Simulation summary

With r²SCAN, we obtain for HfYB4 (space group Pmmm) a bulk elastic modulus of 207 GPa.
Calculations on ordered Hg0.25Zn0.75S (space group Cm) (under 1.5 GPa pressure) with Stillinger-Weber (force field) (remark: without LO-TO splitting) yield an ω_max(Γ) of 470 1/cm.
Calculations on W2RuAl3 (space group P6_3/mmc) with HSE yield a calculated bandgap of 0.00 eV.
With PET-MAD-S 1.6 (machine-learned potential), we obtain for Hf2Ge (space group I4/mcm) (-0.5% uniaxial strain parallel to [110]) (remark: without LO-TO splitting) an ω_max(Γ) of 234 1/cm.
Calculations on CoInSn4 (space group P4/mmm) (cell parameters taken from CoAuSn4) with LDA yield a calculated bandgap of 0.00 eV.
With PET-MAD-S 1.6 (machine-learned potential), we obtain for Ca2SrHf2O7 (space group I4/mmm) (remark: without LO-TO splitting) an ω_max(Γ) of 772 1/cm.
With PBEsol+SOC, we obtain for La6GaFeO2 (space group Fm-3m) (remark: not the ground state) a net magnetic moment μ of 0.30 μB/atom.
Calculations on YSi2 (space group P6/mmm) (+3.6% uniaxial strain along [1-100]) with HSE (remark: without LO-TO splitting) yield an ω_max(Γ) of 469 1/cm.
Calculations on AgBSe2 (space group I-42d) with r²SCAN yield an electron effective mass m* of 0.22 mₑ.
Calculations on CsKBrI (space group R3m) (+2% uniaxial strain along [0001]) with MS2 yield a strain energy of 0.584 meV atom⁻¹ and a uniaxial stress (+ tensile, − compressive) of 0.217 GPa.
Calculations on PbSn2ZnS4 (space group Cm) (under biaxial strain of -1.5% in the (100) plane) with HSEsol yield a calculated bandgap of 1.15 eV.
With HSE, we obtain for WNb2VC4 (space group Pmm2) (remark: doubtful: it includes the strain energy of another functional's geometry) an E_form of -0.15 eV/atom.
With r²SCAN, we obtain for ScF3 (space group P-3m1) a cell parameter a of 3.699 Å, a unit-cell parameter c of 4.035 Å, a crystal density of 3.540 g/cm^3, a ⟨d_NN⟩ of 2.101 Å and an avg. distance from Sc to its 8 NNs of 2.143 Å. In experiments on ScF3 (Pm-3m), the density is 2.5 g/cm³.
With TASK, we obtain for Rb2NaRhI6 (space group P-3m1) (remark: doubtful) a harmonic average of the effective mass of holes over crystal directions of 4.280 mₑ.
With GGA-PBEsol, we obtain for spinel CdIn2O4 (space group Fd-3m) (-2% biaxial strain in the (110) plane) a calculated minimum direct energy gap of 1.083 eV.
Calculations on SnSiSSe3 (space group P3m1) with rVV10 yield an E_form of -0.28 eV/atom.
Calculations on Sc2NbVO7 (space group Cm) with PBEsol+SOC yield a maximum local spin moment of 1.593 μ_B and a largest magnitude of the atomic orbital moment μ_L of 0.044 μ_B.
Calculations on BaMgIn2 (space group Fm-3m) with GGA-PBEsol yield a v_L (polycrystal) of 2.779 km s⁻¹, a polycrystalline transverse sound velocity of 1.044 km s⁻¹ and a Debye characteristic temperature from elastic data of 115.2 K.
Calculations on AuCu4Sb (space group F-43m) with TM yield a V/N of 13.9 Å³ per atom.
With HSE, we obtain for MoWFe6Si4 (space group I4/mmm) a DOS within ~0.4 eV of E_F of 0.279 states/eV per atom and a highest Γ-point phonon frequency of the simulation cell of 481.0 1/cm.
With M05-2X, we obtain for ordered Sc0.5Ga0.5N (space group R-3m) (under 7.5 GPa pressure) a calculated minimum direct energy gap of 7.401 eV.
Calculations on Hf2TiSiC4 (space group P3m1) with GGA-PBEsol (remark: doubtful: two programs disagree under PBEsol) yield a harmonic average of the effective mass of holes over crystal directions of 3.840 mₑ.
With r²SCAN, we obtain for TiVWN3 (space group P-6) an E_form of -1.23 eV/atom.
With GGA-PBEsol, we obtain for Zn2Hg4Se5Te (space group P3m1) (under biaxial strain of +3% in the (10-10) plane) a calculated bandgap of 0.00 eV.
Calculations on ScPt2Si2 (space group I4/mmm) with RPA@r²SCAN yield an E_form of -0.84 eV/atom.
Calculations on HfGeSe4 (space group I4_1/a) (-1.2% uniaxial strain parallel to [100]) with SevenNet-0 (machine-learned potential) yield a V/N of 23.1 Å³ per atom.
Calculations on Cu2Ga2S3Se (space group R3m) with r²SCAN+D3(BJ) yield a crystal density of 4.672 g/cm^3, a ⟨d_NN⟩ of 2.296 Å, a cell parameter a of 3.636 Å, a unit-cell parameter c of 41.13 Å and an average of the 4 shortest interatomic distances from the Cu site of 2.323 Å.
Calculations on Cu2ZnIn2Se5 (space group Cm) with SevenNet-0 (machine-learned potential) yield an E_form of -0.49 eV/atom.
Calculations on BaSrCu2Sb2 (space group Imm2) with HISS yield an excess enthalpy over a mechanical mixture of P63/mmc BaCuSb and P63/mmc SrCuSb of 8.840 meV atom⁻¹.
With optB88-vdW, we obtain for LaPtSiN (space group P4/nmm) a DOS within ~0.2 eV of E_F of 0.423 states/eV per atom.
With vdW-DF3-opt2, we obtain for Al2NP (space group P-4m2) an electron effective mass m* of 0.34 mₑ.
With HSE, we obtain for MgGeO3 ilmenite (+1% uniaxial strain parallel to [0001]) a calculated minimum direct energy gap of 6.019 eV. When unstrained MgGeO3 (Pbca) is measured, the optical gap is 5.68 eV (polycrystal, 295 K, diffuse reflectance).